[HSE06] VPt4 (space group I4/m), (110) surface, 13.0 Å film: E_vac − E_F = 5.0 eV
[optPBE-vdW] CaIrO4 (space group C2/c): cell volume per atom = 14 Å³ per atom
[MACE-MPA-0 (machine-learned potential)] Ni4Au2Cu2Ag intermetallic (space group Cm, no. 8): ΔE_f = 0.1 eV/atom
[HSE06] zirconium niobium nitride (Zr3NbN4) (space group R-3m, no. 166), (11-20)-oriented surface, 4.8-Å-thick slab (remark: doubtful: it includes the strain energy of another functional's geometry): surface energy = 2.8 J m⁻²
[PET-OMAD-S (machine-learned potential)] Y2Rh2Zn (space group C2/c): cell volume per atom = 19 Å³ per atom
[GGA-PBEsol] Hf4Co2CuRh intermetallic (space group P4/mmm, no. 123): spin polarisation near the Fermi level = -4.38 %, largest atomic spin magnetic moment = 0.536 Bohr magnetons, energy relative to the composition-weighted average of Hf2CoRh and Hf2CoCu in their P4/mmm forms = 4.089 meV atom⁻¹
[BLYP] Hf4Pd intermetallic (space group I4/mmm, no. 139), (1 1 0)-oriented surface, 6.8-Å-thick slab: E_vac − E_F = 3.0 eV
[mTASK] potassium iridium sulfide (KIrS2) (space group R-3m, no. 166), neutral Ir vacancy, 28 atoms/cell: cell spin magnetic moment = 3 Bohr magnetons, largest atomic spin magnetic moment = 0.258 Bohr magnetons
[GGA-PBEsol] niobium molybdenum germanide (NbMoGe4) (space group C2/m, no. 12), (1 1 0)-oriented surface, 9.3-Å-thick slab: average DOS within approximately ±0.2 eV of the Fermi level = 0.590 states/eV per atom
[r2SCAN+SOC] ZrAu (space group P4/mmm), Ag substituting for Au, 1 in 16: average DOS within approximately ±0.4 eV of the Fermi level = 0.951 states/eV per atom
[LDA] CaAuInGa intermetallic (space group Cmc2_1, no. 36), (1 1 0)-oriented surface, 8.3-Å-thick slab (remark: doubtful): average DOS within approximately ±0.2 eV of the Fermi level = 0.446 states/eV per atom
[WC] Cd5SeTe4 (space group I-4m2, no. 119), Bi replacing Te (site 2 of 2), site fraction 1/12: theoretical width of the largest electronic gap close to E_F = 0.256 eV, theoretical ε(lowest unoccupied) − ε(highest occupied) = 0.000 eV; vs experimental value: undoped Cd5SeTe4 (alloy, F-43m): band gap 1.43 eV (photoluminescence)
[r2SCAN+SOC] BaSrPtZn (space group R3m), K substituting for Sr, 1 in 7 (remark: doubtful: it includes the strain energy of another functional's geometry): energy of substitution = 0.9 eV
[HSE06] lanthanum gold germanide (LaAuGe), film with its surfaces parallel to the (11-20) planes, thickness t ≈ 9 Å (ordered-cell indices), Ag substitution at the outermost Au sites: E_vac − E_F = 3.4 eV
[SCAN+rVV10] WRu2Ir intermetallic (space group Cmcm, no. 63): cell volume per atom = 14 Å³ per atom
[r²SCAN] sodium nickel oxide (space group P2_1/c, no. 14), (0 1 0)-oriented surface, 13.5-Å-thick slab: surface energy = 1.2 J m⁻²
[HSE06] calcium lutetium oxide (CaLu2O4) (space group Fd-3m, no. 227): theoretical width of the largest electronic gap close to E_F = 5.439 eV, theoretical ε(lowest unoccupied) − ε(highest occupied) = 5.439 eV
[HSE06+D3] In2Sb4Te9 (space group Cm, no. 8), 2D form, number of layers: 2 (remark: doubtful): electron affinity χ = 4.6 eV
[PET-OMat-S (machine-learned potential)] barium rhodium tin arsenide (BaRh2SnAs) (space group I4mm, no. 107), Zn replacing As, site fraction 1/5: energy of substitution = 1.3 eV
[rVV10] Pt2SSe2Te (space group Pm, no. 6), Sb replacing Te (site 2 of 2), site fraction 1/4: average DOS within approximately ±0.4 eV of the Fermi level = 0.283 states/eV per atom
[MS0] Sn3As2Se6 (space group P-3, no. 147), neutral antisite As on the Sn sublattice (8-fold site), 33 atoms/cell: theoretical ε(lowest unoccupied) − ε(highest occupied) = 0.000 eV
[HSE12s] Ru2NiCu intermetallic (space group P4/mmm, no. 123), neutral Cu vacancy, 36 atoms/cell: average DOS within approximately ±0.4 eV of the Fermi level = 0.763 states/eV per atom
[r²SCAN] magnesium yttrium nickel silicide (MgYNi2Si2) (space group P-3m1, no. 164): cell volume per atom = 16 Å³ per atom
[HSE06] lanthanum iridium cobalt phosphide (LaIrCoP2) (space group I-4m2, no. 119), As replacing P, 10% As substitution: average DOS within approximately ±0.4 eV of the Fermi level = 0.332 states/eV per atom